Calculated properties

* ZnTe (space group F-43m), (110) surface, 6.5 Å film: HSE06@PBE calculated minimum direct band gap 2.555 eV [experimental value: bulk ZnTe (F-43m): band gap 2.39 eV (2 K)]
* Ga$_2$AlN$_3$ (space group Imm2, No. 44), (010) slab, film thickness 9.5 Å: PBEsol calculated minimum direct band gap 2.232 eV [experimental value: Ga2AlN3 (alloy, P63mc): band gap 4.09 eV (film, photoluminescence peak)]
* Si$_3$GeSn$_2$ (space group Imm2, No. 44), (100) slab, d$_{slab}$ = 4.2 Å, hydrogen termination: HSE06 calculated minimum direct band gap 2.059 eV
* rutile SnO2 (space group P42/mnm), (100) surface, 11.9 Å film: LDA calculated minimum direct band gap 1.484 eV [experimental value: bulk SnO2 (rutile, P42/mnm): band gap 3.5 eV]